Simulation summary

With MS0, we obtain for tetragonal Pt2Si a D(E) averaged from about 0.4 eV below to about 0.4 eV above E_F of 0.264 states/eV per atom.
With r2SCAN, we obtain for the neutral point defect V_Cu in tetragonal LaCu2GaGe [I4mm, no. 107] (25-atom supercell, elemental reference states) a formation enthalpy of 0.99 eV.
With PBEsol, we obtain for the (11-20) facet of rhombohedral KCuCl2 [R-3m, no. 166] (9.7-Å-thick slab) an E_vac − E_CBM of 2.21 eV.
With PBEsol, we obtain for the (100) facet of tetragonal Ti2Ni2Al [P4/mbm, no. 127] (13.4-Å-thick slab) a D(E) averaged from about 0.2 eV below to about 0.2 eV above E_F of 0.910 states/eV per atom.
With HSE06, we obtain for monoclinic CuAgSiSSe2 [P2_1, no. 4] a D_calc of 4.982 g/cc, a mean nearest-neighbour distance of 2.297 angstrom, a cell length a of 6.880 angstrom, a lattice parameter b of 6.317 angstrom, a unit-cell parameter c of 6.888 angstrom and a conventional-cell β of 119.8 degrees.
With LDA, we obtain for the (110) facet of monoclinic Pd8AgGa2 [C2/m, no. 12] (3.8-Å-thick slab) a workfunction of 5.16 eV.
Calculations on monoclinic Cu2SiS3 [Cc] with MN12-SX yield a calculated bandgap energy of 2.75 eV. As measured, Cu2SiS3 (Cc) has a band gap of 2.56 eV (powder).
Calculations on monoclinic Ca4Zn2Cd2AsP3 [Pm, no. 6] with MACE-MPA-0 (machine-learned potential) yield a G_VRH of 22.91 GPa, an isotropic Young's modulus in the Voigt–Reuss–Hill (VRH) scheme of 59.36 GPa, a maximum zone-centre vibrational frequency of the computational cell of 241.3 cm-1, an alloy formation enthalpy from the P2/m parent compounds Ca2ZnCdP2 and Ca2ZnCdAs2 of -0.416 meV/atom, a Poisson's ratio (Voigt–Reuss–Hill average) of 0.296 and a polycrystalline P-wave velocity of 4.443 km/s.
With HISS, we obtain for a sheet of ScI3 [R-3] (2 layers) a valence band maximum below the vacuum level of 7.26 eV.
Calculations on the (10-10) facet of hexagonal Hf2Co3Al [P6_3/mmc, no. 194] (13.0-Å-thick slab) with r2SCAN (remark: doubtful: the cells may be in different spin or electronic states, so their differences needn't come from the stated change) yield a workfunction of 3.89 eV.
Calculations on the neutral point defect W_Ta in rhombohedral TaNb2WC3 [R3m, no. 160] (supercell size: 28 atoms) with HSE06 yield a D(E) averaged from about 0.4 eV below to about 0.4 eV above E_F of 0.357 states/eV per atom.
With r2SCAN, we obtain for the point defect P_O (site 3 of 4) in orthorhombic La3AlO6 [Cmc2_1, no. 36] (1 out of 24) a cell spin magnetic moment of 1 μB and a highest spin moment of any atom of 0.411 μB.
With PBEsol, we obtain for RbCdBiCl6 [P312] an electron effective mass m* of 1.06 m_0.
With PET-OMat-S (machine-learned potential), we obtain for In3Ga3Al2P2As6 [C2] an enthalpy of formation of -0.34 eV/atom.
Calculations on a (100)-cut slab of WAgCu (~11 Å thick) with HSE06 yield a calculated bandgap energy of 0.00 eV.
Calculations on the (11-20) surface of CaYCu2Ge2 [P-3m1] (6.3 Å film) with r2SCAN yield a D(E) averaged from about 0.2 eV below to about 0.2 eV above E_F of 0.656 states/eV per atom.